First-principles data

HfMn3Fe3Ge6 (space group P2) by PBEsol → volume per atom 13.2 A^3/atom
Sr2HfZrO6 (space group C2/m) by MACE-MPA-0 (machine-learned potential) → volume per atom 14.2 A^3/atom
Co2AgCu (space group P4mm) by MACE-MPA-0 (machine-learned potential) → volume per atom 13.1 A^3/atom
Sn2SiGeO8 (space group C2) by PBE+D3(BJ) → volume per atom 15.5 A^3/atom
Mg3Se2S (space group Cmc2_1) by r2SCAN → volume per atom 24.9 A^3/atom
BC2N (space group Pmm2) by r2SCAN → volume per atom 5.9 A^3/atom
Hg2Al3InTe8 (space group C2) by PBEsol+D3 → volume per atom 31.7 A^3/atom
baddeleyite-type titanium(IV) oxide (space group P2_1/c) by PBE → volume per atom 10.0 A^3/atom [expt.: volume = 8.68 Å³/atom (diffraction)]
TiSi2O6 (space group C222) by MACE-MPA-0 (machine-learned potential) → volume per atom 15.9 A^3/atom
α-tungstic oxide (space group P4/ncc) by PET-MAD-S 1.6 (machine-learned potential) → volume per atom 13.6 A^3/atom [expt.: volume = 13.74 Å³/atom (diffraction)]
As (arsenic) (space group Cmce) by r2SCAN+D3(BJ) → volume per atom 23.3 A^3/atom [expt.: volume = 22.43 Å³/atom (diffraction)]
SiC (carborundum) (space group R-3m) by MACE-MPA-0 (machine-learned potential) → volume per atom 11.0 A^3/atom [expt.: SiC (R3m): volume = 10.35 Å³/atom (diffraction)]
TaSi (space group Fm-3m) by r2SCAN → volume per atom 16.8 A^3/atom
Zr3GeO8 (space group I-42m) by r2SCAN → volume per atom 11.0 A^3/atom [expt.: volume = 10.91 Å³/atom (diffraction)]
α-quartz silicon(IV) oxide (space group P3_221) by rigid-ion Morse (force field) → volume per atom 12.7 A^3/atom [expt.: volume = 12.58 Å³/atom (diffraction)]
CaMnFeAs2 (space group I-4m2) by SevenNet-l3i5 (machine-learned potential) (remark: doubtful: it relaxed to a cell whose proportions differ from the given one's by over 8%) → volume per atom 17.2 A^3/atom
Zn3CdS2Se2 (space group Fmm2) by PBE → volume per atom 23.2 A^3/atom
CoAg (space group P4/mmm) by EAM (force field) → volume per atom 14.3 A^3/atom
LaNi2SiGe (space group I4mm) by PBEsol → volume per atom 16.4 A^3/atom
InAlN2 (space group Pm) by PBE → volume per atom 13.2 A^3/atom
HfB2 (space group Cmmm) by RPBE → volume per atom 10.1 A^3/atom [expt.: HfB2 (P6/mmm): volume = 9.90 Å³/atom (diffraction)]
ordered SnS1.5Se0.5 (space group Cm) by SevenNet-l3i5+D3(BJ) (machine-learned potential) → volume per atom 23.6 A^3/atom
Pb2HfRuO6 (space group P4/mmm) by PBE → volume per atom 13.5 A^3/atom
VWTa2Ge2Si6 (space group I4mm) by MACE-MPA-0 (machine-learned potential) → volume per atom 14.3 A^3/atom